Calculated properties

Ge$_3$N$_3$Y [P1] / DFT-r2SCAN / formation energy -0.6 eV per atom
chromium diboride [P6$_3$/mmc] / DFT-r2SCAN / largest atomic moment 1.82 μB / magnetisation 0.00 T / size of the spin polarisation at Fermi level 0.00 % / lead of parallel spins over the best other order -42 meV per magnetic atom; vs experiment: CrB2 (P6/mmm): ordered moment = 0.5 μB (for Cr, in a cycloidal order, by neutron scattering, on a very thin sample)
Cu5(BO3)Se [P21/c] / r2SCAN+rVV10 / calculated least direct gap 1.24 eV
MgO$_2$V [Fd-3m] / r2SCAN+U / volume 10 Å³ per atom
technetium dinitride [P2$_1$/c] / DFT-r2SCAN / bulk modulus 358 GPa
HfO$_8$Th$_3$ [Pm-3m] / DFT-r2SCAN / formation energy -4.0 eV per atom
MgO$_5$ScTa [P-1] / r2SCAN+U / density 5.92 g/cm³
ScMoN2 [P63/mmc] / DFT-r2SCAN / formation energy -1.2 eV per atom
HfIn$_5$Pt$_3$ [P3m1] / DFT-r2SCAN / volume 22 Å³ per atom
Ni3VO5 [Pbcm] / r2SCAN+U / formation energy -1.6 eV per atom
Ag3ZnO2 [Pc] / DFT-r2SCAN / magnetic moment 0.0 μB per atom
BiCdNa$_3$O [Cmcm] / r2SCAN+rVV10 / formation energy -0.8 eV per atom
CuMn$_2$Zn [P4mm] / DFT-r2SCAN / magnetic moment 0.0 μB per atom
LuScCr4Si4 [P4/mmm], double counting: fixed, bands: pbesol, kelvin: 600 / PBEsol+DMFT at 600 K with a fixed double counting, paramagnetic / paramagnet's gap by DMFT 0.0 eV / mass enhancement by DMFT 3.47 / electronic heat capacity coefficient γ by DMFT, per formula unit 141.8 mJ/(mol K²) / lasting local moment by DMFT 1.82 μB / instantaneous local moment by DMFT 2.66 μB
rhombohedral chromic sulfide / DFT-r2SCAN / formation energy -1.0 eV per atom; vs experiment: Cr2S3 (phase not stated): formation enthalpy = -110 kcal/mol (298 K)
Au$_2$CrO$_6$Pt [Imma] / r2SCAN+U (remark: the magnetic order is undecided) / magnetic moment 0.2 μB per atom